According to r2SCAN, TiAl28 (I-43m) has a states at the Fermi level per eV per atom of its element (Ti 3d) of 2.02 and a states at the Fermi level per eV per atom of its element (Al 3p) of 0.29. At the r2SCAN level, BaMn2P2 (I4/mmm) shows a largest spin moment within a sphere of 3.70 μB. When BaMn2P2 (I4/mmm) is measured, the ordered moment is 4.2 μB (ThCr2Si2-type tetragonal, powder, for Mn, neutron diffraction). According to r2SCAN, Y12Ni5Al (Immm) has a volume of 24.6 Å³ per atom. At the r2SCAN level, Mg5Ga3 (I4/mcm) shows a nearest neighbours (Ga–Ga) of 2.52 Å and a nearest neighbours (Mg–Ga) of 2.74 Å.